Simulation summary

AgBa<sub>2</sub>Li<sub>2</sub>AsTe<sub>2</sub> (space group P-3m1) was studied in r2SCAN+rVV10, where its crystallographic density D<sub>x</sub> equals 5.14 g/cm3, its energy relative to competing phases equals 27 meV/atom and its cohesive energy (E<sub>coh</sub>) equals 3.68 eV atom⁻¹.
Within r2SCAN+rVV10, 2H-NbSe2 (space group P63/mmc) is found to have a bulk elastic modulus of 45 GPa. In experiments on NbSe2 (P63/mmc), the bulk modulus is 41 GPa.
A neutral selenium vacancy in HfMgSe<sub>3</sub> (space group R-3) (Se-rich) was studied in DFT-r2SCAN, where its formation energy equals 4.29 eV.
PoTeO<sub>4</sub> (space group P2<sub>1</sub>/c) was studied in r2SCAN+rVV10, where its theoretical energy band gap equals 2.42 eV.
Within r2SCAN+U, at the ground state's structure, Ba2Sr4AlSiO9F (space group I-4) is found to have an estimated E<sub>C</sub> − E_5d(Ce³⁺) of 1.66 eV.
Y3Ni8Ge8 (space group I4/mmm) (compare: mixture) was studied in RPBE, where its V<sub>RPBE</sub> equals 16.03 Å^3/atom and its RPBE enthalpy of formation ΔH<sub>f</sub> at 0 K equals -0.532 eV atom⁻¹.
a (110)-oriented MoAl<sub>2</sub>O<sub>6</sub> surface (space group P4<sub>2</sub>/mnm) was studied in DFT-r2SCAN, where its specific surface energy equals 0.80 J/m².
a (20-25)-oriented Ir<sub>3</sub>WY<sub>2</sub> surface (space group R-3m) was studied in DFT-r2SCAN, where its electron work function equals 3.41 eV.
Within a search for surface states (r2SCAN), CuAlTeS (space group Cc) (remark: may differ on a face or cut of like energy) is found to have a theoretical total extent of surface states into the band gap of 0.58 eV, a theoretical band gap narrowing due to occupied surface states of 0.01 eV and a theoretical intrusion of empty surface bands into the bulk gap of 0.57 eV.
Within DFT-r2SCAN, Zn3GaN3 (space group R3m) is found to have a ΔH<sub>f</sub> of -0.16 eV atom⁻¹.
HfGaSe<sub>3</sub> (space group P-3m1) was studied in DFT-r2SCAN, where its electronic dielectric permittivity ε<sub>el</sub> (r2SCAN meta-GGA) equals 8.53.
Within DFT-r2SCAN, a (11-1)-oriented ordered Mg<sub>7</sub>Cd<sub>3</sub>Zn<sub>7</sub>Te<sub>0.5</sub>Se<sub>17.5</sub> surface (space group Cm) (remark: may be polar) is found to have a specific surface energy of 0.59 J/m².
Within DFT-r2SCAN, a neutral tin vacancy in Sn<sub>3</sub>PdK (space group I4mm) is found to have a change in total supercell magnetisation on introducing a vacancy of 0.00 μB.
Ru<sub>2</sub>Eu<sub>3</sub>H<sub>10</sub> (space group P-4m2) was studied in DFT-r2SCAN, where its crystallographic density D<sub>x</sub> equals 5.67 g/cm3, its energy relative to competing phases equals 180 meV/atom, its cohesive energy (E<sub>coh</sub>) equals 3.27 eV atom⁻¹ and its total DOS at the Fermi energy equals 0.75 per eV per atom.
Hf<sub>2</sub>Sb (space group P6<sub>3</sub>/mmc) was studied in DFT-r2SCAN, where its ΔH<sub>f</sub> equals -0.32 eV atom⁻¹.
FeB (iron monoboride) (space group Pccn) was studied in DFT-r2SCAN, where its bulk elastic modulus equals 226 GPa. Experiment gives FeB (Pnma) a bulk modulus of 248 GPa (powder, X-ray diffraction in a diamond anvil cell to 24 GPa).